First-principles data

Ni2AuSn (space group No. 139) by HSE -> density of states within about 0.4 eV of the Fermi energy 0.352 states/eV per atom
ScGa2AlN4 (space group No. 65), +3% biaxial strain in the (010) plane, other dimensions held by GGA-PBEsol -> ΔE vs. the undeformed cell 23.78 meV atom⁻¹, mean in-plane stress (negative in compression) 12.70 GPa
Ca2MgNi2 (space group No. 71) by BEEF-vdW -> lowest zone-center optical phonon frequency (negative if imaginary) 123.3 cm⁻¹
Au5BiF8 (space group No. 12) by GGA-PBEsol (remark: doubtful) -> orientationally averaged electronic relative permittivity ε_r,∞ 8.610, polarization-averaged long-wavelength refractive index 2.934
CsHHfF6 (space group No. 1) by r²SCAN (remark: doubtful) -> harmonic average of the effective mass of holes over crystal directions 6.606 m_e
Ac4AsPH4Br2 (space group C2/m) by TM -> conduction-band effective mass 0.36 m_e
Ca4Ag (space group I4/m) by PET-OMAD-S (machine-learned potential) -> lowest zone-center optical phonon frequency (negative if imaginary) 79.78 cm⁻¹
MoWGe4 (space group No. 65) by LAK -> computed electronic band gap 0.0 eV
B1 NaF by rev-vdW-DF2 -> atomic volume 13 Å^3/atom; vs measured: volume 12.44 Å³/atom (303 K, diffraction)
GeAs2Te4 (space group R-3m), +2.4% biaxial strain in the (0001) plane, other dimensions held by LDA -> ΔE vs. the undeformed cell 11.98 meV atom⁻¹, mean in-plane stress (negative in compression) 2.841 GPa
MgScCuPt (space group No. 99) by PET-MAD-S 1.6 (machine-learned potential) -> atomic volume 17 Å^3/atom
KTlS3 (space group Cmc21), +2.25% shear strain between [001] and [010] by GGA-PBEsol -> lowest zone-center optical phonon frequency (negative if imaginary) 19.51 cm⁻¹
solid hydrogen peroxide (HO), at 8 GPa by vdW-DF-cx -> lowest zone-center optical phonon frequency (negative if imaginary) 135.8 cm⁻¹
chalcostibite CuSbS2 by PET-OMAD-S (machine-learned potential) -> formation enthalpy -0.3 eV atom⁻¹; vs measured: formation enthalpy -127 kJ/mol (at 298 K, by electromotive force measurements)
K2ThSnSe4 (space group P2/m) by PET-MAD-S 1.6+D3(BJ) (machine-learned potential) -> bulk modulus B 35 GPa
Pd2InF8 (space group No. 12) by HISS -> density of states within about 0.4 eV of the Fermi energy 0.103 states/eV per atom
Sn4S2SeTe (space group C2/m) by LDA -> atomic volume 25 Å^3/atom
La3Te2S (space group No. 164), at 2 GPa by HISS -> computed electronic band gap 0.0 eV
Ba2Ag2Al (space group No. 71) by HSE -> atomic volume 31 Å^3/atom
MgCdTe2 (space group No. 115) by r²SCAN -> D_calc 4.715 g/cc, ⟨d_NN⟩ 2.809 angstrom, mean bond length at the Cd site for 4-fold coordination 2.841 angstrom, mean bond length at the Mg site for 4-fold coordination 2.798 angstrom
Li3InAl2S6 (space group No. 82), on the lattice of Li3InAl2Se6 by DD-r2SCANH -> computed electronic band gap 4.8 eV
NbPdSi (space group No. 107) by GGA-PBEsol -> formation enthalpy -0.5 eV atom⁻¹
Sr2SiS4 (space group No. 40) by GGA-PBEsol -> lowest zone-center optical phonon frequency (negative if imaginary) 43.87 cm⁻¹
MgZn6Te7 (space group No. 160) by r²SCAN -> harmonic average of the effective mass of holes over crystal directions 0.279 m_e